Computed values

With r²SCAN, we obtain for TiMnSi in Pnma, no. 62 a cell volume per atom of 14.2 Å³ per atom.
With a study of an altermagnet's splitting in HSE06 (with r²SCAN's k-mesh correction), we obtain for perovskite YRuO3 (remark: from a coarse k-mesh) a HSE06-calculated average altermagnetic (AM) splitting of opposite-spin bands of 0.022 eV.
With HSE06, we obtain for Tl5Pd2F13 in I4/mmm a computed band-gap energy of 2.50 eV.
Calculations on TiTa2Ni2C3 in I4/mmm, no. 139 with r²SCAN yield an E_form of -0.56 eV per atom.
Calculations on Ta2O3I4 in I4132 with r²SCAN yield an E_form of -1.68 eV per atom.
With r²SCAN, we obtain for TaBe2B2 in I4/mmm, no. 139 a computed band-gap energy of 0.00 eV.
With r²SCAN+rVV10, we obtain for YbSO4 in Cmcm, no. 63 a cell volume per atom of 12.7 Å³ per atom.
With PBE, we obtain for AgSeS3 in C2, no. 5 a crystal density of 3.14 g/cm3, a signed distance to the hull of all other phases (positive above) of 73 meV/atom and a cohesive energy per atom of 2.82 eV per atom.
Calculations on AgFeI4 in I-42m, no. 121 with r²SCAN+rVV10 yield a maximum local magnetic moment of 3.69 μB, a magnetic polarization J of 0.00 T and a magnetic energy difference ΔE = E_other − EFM (lowest-energy other order) of -25.6 meV per magnetic atom.
With r²SCAN+U, we obtain for Cr2O(PO4) in C2/c, no. 15 a crystal density of 3.99 g/cm3 and a signed distance to the hull of all other phases (positive above) of 38 meV/atom.
With r²SCAN+rVV10, we obtain for TlSbO3 in Fd-3m an E_form of -1.38 eV per atom.
Calculations on LiSrSb in Pnma, no. 62 with an optimally tuned hybrid (PBE-based, with a spin-orbit correction) yield a computed lowest direct band gap minus fundamental band gap from the optimally tuned hybrid of 0.00 eV.
With PBEsol, we obtain for CuV2S4 in F-43m a cell volume per atom of 15.9 Å³ per atom.
With r²SCAN, we obtain for CePdBi in F-43m a maximum local magnetic moment of 0.99 μB, a magnetic polarization J of 0.00 T and a magnetic energy difference ΔE = E_other − EFM (lowest-energy other order) of -1 meV per magnetic atom.
With r²SCAN+D4, we obtain for As3PS3 in Pnma an E_form of -0.16 eV per atom.
Calculations on K3NiF6 in P2_1/c, no. 14 with r²SCAN+U yield a maximum local magnetic moment of 0.90 μB and a magnetic polarization J of 0.00 T.
Calculations on KPb3(B3O6)(SO4)2 in P3, no. 143 with r²SCAN+rVV10 yield a cell volume per atom of 14.6 Å³ per atom.
With r²SCAN+rVV10, we obtain for Na2PtP2 in P21/c a crystal density of 5.74 g/cm3, a signed distance to the hull of all other phases (positive above) of -69 meV/atom and a cohesive energy per atom of 3.79 eV per atom.
Calculations on ordered Cs0.75Rb0.25Sn in Cc, no. 9 with r²SCAN yield a crystal density of 4.13 g/cm3, a signed distance to the hull of all other phases (positive above) of 10 meV/atom and a cohesive energy per atom of 2.38 eV per atom.
Calculations on Li4Zn2Si3 in I-4, no. 82 with r²SCAN yield a net magnetization of 0.00 μB/atom.
With PBE, we obtain for Na5LiO3 in C2/m an E_form of -1.27 eV per atom.
With HSE06, we obtain for BeSiN2 in Pca2_1, no. 29 a net magnetization of 0.00 μB/atom.
With r²SCAN, we obtain for Ti3Sn in Cmcm, no. 63 (no spin) a shear modulus G of 61 GPa and an E of 157 GPa.
With r²SCAN, we obtain for Li10Ni2Pt3Sb5 in C2 an E_form of -0.64 eV per atom.
With r²SCAN+U, we obtain for NiFeF6 in C2/m, no. 12 an E_form of -2.21 eV per atom.
With r²SCAN, we obtain for CaZr2CN2 in P-3m1, no. 164 a crystal density of 5.49 g/cm3, a signed distance to the hull of all other phases (positive above) of 25 meV/atom, a cohesive energy per atom of 6.60 eV per atom and a DOS at the Fermi level of 0.06 per eV per atom.
Experimentally, Co2HfSn (Fm-3m) has a volume of 15.03 Å³/atom (diffraction). With PBE, we obtain for Heusler Co2HfSn in Fm-3m a cell volume per atom of 15.3 Å³ per atom.
With r²SCAN, we obtain for perovskite RbCuF3 in I4/mcm, no. 140 an E_AFM − EFM at the same geometry of -61.7 meV per magnetic atom, a change in the magnetic energy difference (antiparallel minus parallel) per 1% volume increase of -0.88 meV per magnetic atom, a ratio of local moment magnitudes in the ferromagnetic state to those in the antiferromagnetic state of 1.06 and a (V_↑↑ − V_↑↓)/V_↑↓ of -0.43 %.
With r²SCAN, we obtain for SrIr2GeSi in P4/nmm, no. 129 (no spin) a cell volume per atom of 18.4 Å³ per atom.
Calculations on Rb4K2Kr3Te3 in I4/mmm with HSE06 yield a computed direct band gap of 3.03 eV.
With r²SCAN, we obtain for NaSbO in P2_1/m, no. 11 a cell volume per atom of 18.7 Å³ per atom.
With r²SCAN+U+rVV10, we obtain for Rb2CrTiCl6 in C2/m a signed distance to the hull of all other phases (positive above) of 4 meV/atom.